First-principles data

PBE predicts that ZrZn3 (Pm-3m) has a calculated bandgap energy of 0.00 eV.
PBEsol predicts that MoC2 (I4/mmm) has a DOS(E_F) of 0.535 states/eV per atom and a mean Fermi speed of 5.738 10⁵ m/s.
vdW-DF2 predicts that ZrNb5N6 (P-6m2) has a DOS within ~0.4 eV of E_F of 0.288 states/eV per atom.
Measurements on LuPO4 (I41/amd) find a density of 6.53 g/cm³. PBEsol predicts that LuPO4 (P6_222) has a density of 5.483 g cm⁻³, a ⟨d_NN⟩ of 1.659 Å, a unit cell dimension a of 6.763 Å, a c-axis length of 6.191 Å and a mean bond length between the Lu site and its 8 nearest neighbours of 2.353 Å.
PET-OMat-S (machine-learned potential) gives GaAl3Sb4 (Amm2) a formation enthalpy of -0.14 eV/atom.
LDA predicts that WGe2SiO8 (C2/m) has a mean bond length between the W site and its 6 nearest neighbours of 1.965 Å.
r2SCAN gives In3Te2S (I4/mmm) (at 1.5 GPa) a unit cell dimension a of 4.273 Å, a c-axis length of 17.80 Å, a density of 6.454 g cm⁻³, a ⟨d_NN⟩ of 2.847 Å, a shortest bond length from Te to its first coordination sphere of 2.991 Å and a first-shell Te bond distance (max.) of 3.205 Å.
rigid-ion Morse (force field) predicts that GeSi3O8 (Pmmm) (+2.4% biaxial strain in the (001) plane) has a strain energy per atom of 19.69 meV atom⁻¹ and a ⟨σ_∥⟩ (tension positive) of 14.61 GPa.
Experiment gives InS (Pnnm) a highest zone-centre phonon of 317.6 cm⁻¹ (single crystal, 300 K, Raman scattering). PBE+D3(BJ) predicts that InS (C2/m) (remark: without LO-TO splitting) has a highest-frequency Γ mode without LO–TO splitting of 291 cm-1.
PBE gives BaZrNi10 (P6/mmm) (+2% biaxial strain in the (0001) plane) an out-of-plane strain normal to (0001) of -1.331 %.
SevenNet-0+D3(BJ) (machine-learned potential) gives Ag2Si2O5 (P2) a formation enthalpy of -1.85 eV/atom.
MACE-MPA-0 (machine-learned potential) gives AgCuPdSn (F-43m) a formation enthalpy of -0.14 eV/atom.